{"formula": "C15 GdFe2", "sg": "Fd-3m", "xc": "GGA-PBEsol", "μ_spin(Fe) [μ_B]": 1.74}
{"formula": "L12 Pd₃Fe", "xc": "rev-vdW-DF2", "μ_spin(Fe) [μ_B]": 3.30, "μ_spin(Pd) [μ_B]": 0.35, "observed": "ordered moment = 3 μB (for Fe, neutron diffraction), ordered moment = 0.34 μB (Cu3Au type, for Pd)"}
{"formula": "FeAl", "sg": "Pm-3m", "xc": "HSE", "μ_spin(Fe) [μ_B]": 2.81, "observed": "ordered moment = 0 μB (for Fe)"}
{"formula": "rutile ferrous fluoride", "sg": "P4₂/mnm", "xc": "LDA", "μ_spin(Fe) [μ_B]": 3.25, "observed": "ordered moment = 4.05 μB (rutile, powder, for Fe, neutron diffraction)"}
{"formula": "Heusler SnVFe₂", "xc": "r²SCAN0", "μ_spin(Fe) [μ_B]": 3.19, "μ_spin(V) [μ_B]": 2.34}
{"formula": "magnetoplumbite-type barium ferrite", "case": "r2SCAN+U relaxed structure", "xc": "r²SCAN with its own U and V", "μ_spin(Fe) [μ_B]": 4.01, "observed": "ordered moment = 4.27 μB (single crystal, for Fe, 4 K, single-crystal neutron diffraction)"}
{"formula": "triiron aluminide (Fe₃Al)", "sg": "Fm-3m", "xc": "r²SCAN", "μ_spin(Fe) [μ_B]": 2.65, "observed": "ordered moment = 1.5 μB (for Fe)"}
{"formula": "inverse Heusler GaCoFe₂", "xc": "HSE", "μ_spin(Fe) [μ_B]": 3.23, "μ_spin(Co) [μ_B]": 1.90}
{"formula": "L12 PtFe₃", "xc": "GGA-PBE", "μ_spin(Fe) [μ_B]": 2.76, "μ_spin(Pt) [μ_B]": 0.40, "observed": "ordered moment = 2.7 μB (ordered fcc, for Fe), ordered moment = 0.5 μB (ordered fcc, for Pt)"}
{"formula": "schreibersite (triiron phosphide)", "xc": "LAK", "μ_spin(Fe) [μ_B]": 3.12, "observed": "ordered moment = 1.25 μB (for Fe, neutron diffraction)"}
{"formula": "FeK₂Ge₃Se₈", "sg": "P2₁", "xc": "optB86b-vdW", "μ_spin(Fe) [μ_B]": 3.08}
{"formula": "β-iron disilicide", "xc": "r²SCAN", "μ_spin(Fe) [μ_B]": 0.00}
{"formula": "Fe2B2O5", "sg": "P-1", "xc": "r²SCANh", "μ_spin(Fe) [μ_B]": 3.41}
{"formula": "sodium ferrite (NaFeO₂)", "sg": "Pna2₁", "xc": "GGA-PBEsol", "μ_spin(Fe) [μ_B]": 3.13, "observed": "ordered moment = 4.2 μB (β, for Fe, 290 K)"}
{"formula": "Fe₂Ca₃Si₃O₁₂ garnet", "xc": "vdW-DF-cx", "μ_spin(Fe) [μ_B]": 3.84}
{"formula": "FeBiBa₂S₅", "sg": "Pnma", "xc": "BLYP", "μ_spin(Fe) [μ_B]": 3.30, "observed": "ordered moment = 3.78 μB (orthorhombic Pnma, for Fe, neutron powder diffraction)"}